First-principles data

With DFT (PBEsol), we obtain for Re2CoGa (#225) (remark: doubtful) a mean Fermi speed of 2.339 10⁵ m/s.
With MACE-MPA-0 (machine-learned potential), we obtain for ordered NiGa0.25Al1.75 (#160) a Hill-averaged shear modulus G_H of 48.18 GPa, an isotropic Young's modulus in the Voigt–Reuss–Hill (VRH) scheme of 125.5 GPa, an elastic constant C11 of 172.5 GPa, an elastic constant C12 of 74.44 GPa, an elastic constant C13 of 71.43 GPa and an elastic constant C33 of 176.3 GPa.
With PBE+D4, we obtain for ordered AlP0.5As0.5 (#160) an elastic constant C13 of 40.74 GPa, an elastic constant C33 of 159.2 GPa, an elastic constant C44 of 39.52 GPa, a Poisson's ratio (Hill) of 0.264, a Vickers hardness (empirical model) of 6.788 GPa and a longitudinal sound velocity v_l (polycrystalline) of 6.742 km s⁻¹.
With DFT (PBEsol), we obtain for MnCoNi6 (#123) (-2% uniaxial strain along [110]) an atomic volume of 10.5 A^3/atom.
Calculations on RuNi (#221) with DFT (PBE) yield an E_form of 0.27 eV per atom.
With DFT (PBEsol), we obtain for ordered Ba0.5Ca0.5TiO3 (#225) a Hill-averaged shear modulus G_H of 115.1 GPa, an isotropic Young's modulus in the Voigt–Reuss–Hill (VRH) scheme of 285.6 GPa, an elastic constant C11 of 336.3 GPa, an elastic constant C12 of 107.7 GPa and an elastic constant C44 of 115.6 GPa.
Calculations on AuCrO2 (#166) (on the lattice of AgCrO2) with DFT (PBEsol) yield a calculated band gap of 0.32 eV.
With DFT-LDA, we obtain for YNbCu2Si4 (P4mm) a mean density of states in a window of roughly ±0.2 eV centred on E_F of 0.302 states/eV per atom.
With GFN1-xTB (tight binding), we obtain for hcp Cu (P63/mmc) an atomic volume of 14.0 A^3/atom. As measured, Cu (Fm-3m) has a volume of 11.81 Å³/atom (diffraction).
With MACE-MPA-0 (machine-learned potential), we obtain for TiVO4 (#14) (+1% biaxial strain in the (001) plane) an atomic volume of 10.7 A^3/atom.
Calculations on a two-dimensional structure of chromium(III) chloride (CrCl3) (+1% biaxial strain in its plane) with DFT (PBEsol) yield a valence band maximum below the vacuum level of 6.49 eV.
With DFT (PBEsol), we obtain for Sr2BiTaO6 (P21/c) an E_form of -2.51 eV per atom.